- EuF$_{3}$ in P6$_{3}$/m: DFT-HSE06 (remark: doubtful) calculated bandgap energy 4.49 eV
- InRbAs in C2/m: MACE-MPA-0 (machine-learned potential) lowest zone-center optical phonon frequency (negative if imaginary) 49.05 cm-1
- Mn$_{4}$Pt$_{3}$ in R3: PET-OMat-S (machine-learned potential) (remark: not the ground state) ΔH$_{f}$ -0.20 eV/atom
- SbNiF$_{6}$ in R$\bar{3}$, at 1.5 gigapascals: DFT-PBEsol reflectance at 589 nm 37.41 %, refractive index at 589 nm 1.073, imaginary part of the refractive index at 589 nm 1.600, refractive index at 193 nm 1.384, imaginary part of the refractive index at 193 nm 0.577
- Pd$_{2}$B in I4/mcm: DFT-HSE06 volume per atom 11.6 A^3/atom [measured: Pd2B (Pnnm): volume = 12.47 Å³/atom (diffraction)]
- Pb$_{4}$CoRu$_{3}$La$_{2}$ in P$\bar{4}$m2: DFT-HSE06 lowest zone-center optical phonon frequency (negative if imaginary) 38.19 cm-1
- Pd$_{5}$SrGe$_{2}$ in Immm: DFT-r2SCAN longest Sr–neighbour distance in the first coordination sphere 3.981 Å
- SnPbMg$_{2}$Se$_{4}$ in P2/m: TASK directionally averaged hole effective mass (harmonic mean) 0.297 mₑ
- Pd$_{7}$Fe in Fm$\bar{3}$m, +2.25% (110) biaxial strain: MEAM (force field) strain energy 11.10 meV per atom, average in-plane stress (tensile positive) 5.381 GPa
- GeSiO$_{4}$ in Fdd2: DFT-r2SCAN electron effective mass 0.50 mₑ
- Ti$_{2}$SrBaO$_{6}$ in P4/mmm: DFT-r2SCAN calculated bandgap energy 2.22 eV [measured: Ba0.5Sr0.5TiO3 (alloy, Pm-3m): optical gap = 3.2 eV (film, spin-coated at 8000 rpm on Si, annealed at 850 C, Tauc plot from reflectance)]
- Pd$_{2}$Co$_{3}$Si$_{5}$ in C2/m: MACE-MPA-0 (machine-learned potential) volume per atom 12.7 A^3/atom
- Cu3ZnAl2 in Immm: DFT-r2SCAN ΔH$_{f}$ -0.19 eV/atom
- Au2InSn in P4/mmm: HSE12s (remark: doubtful) Fermi-surface average of v$_{F}$ 11.26 10⁵ m/s
- Pd$_{5}$Ru in C2/m, -1.6% strain applied along the [100] axis: SOGGA volume per atom 14.0 A^3/atom
- CaCs$_{2}$ClI$_{3}$ in Immm: r²SCAN0 calculated minimum direct band gap 6.151 eV
- Cu$_{7}$Ir in P4/mmm, [100]–[001] shear strain: +5.4%: PET-OMat-S (machine-learned potential) strain energy 10.03 meV per atom, shear stress σ$_{s}$ 4.889 GPa
- SrSb$_{4}$O$_{6}$Br$_{2}$ in I4/mmm, -1.5% (001) biaxial strain: HISS+SOC calculated bandgap energy 1.88 eV
- Sb$_{2}$Se$_{2}$Te in R3m, [11$\bar{2}$0]–[0001] shear strain: +3.6%: HSE06+D3 calculated minimum direct band gap 0.651 eV, strain energy 1.593 meV per atom, shear stress σ$_{s}$ 0.544 GPa
- Ir2PbB2 in I4/mmm: MN12-SX (remark: doubtful) density of states N(E) averaged over approximately E$_{F}$ ± 0.2 eV 0.380 states/eV per atom
- Ag$_{2}$GeTe$_{3}$ in Cmc2$_{1}$, -3% (100) biaxial strain: DFT-HSE06 calculated bandgap energy 0.79 eV [measured: unstrained Ag2GeTe3 (phase not stated): band gap = 0.25 eV (thermal gap, transport)]
- W$_{2}$S$_{3}$ in P2$_{1}$/m, -0.5% (001) biaxial strain: DFT-r2SCAN longest W–neighbour distance in the first coordination sphere 2.807 Å, strain along the (001) plane normal 0.305 %
- Ni$_{2}$Pt$_{7}$Cu$_{5}$W$_{2}$ in I$\bar{4}$2m: DFT-r2SCAN ΔH$_{f}$ -0.07 eV/atom
- α-BeCl2 in Ibam: DFT (LDA) electron effective mass 0.37 mₑ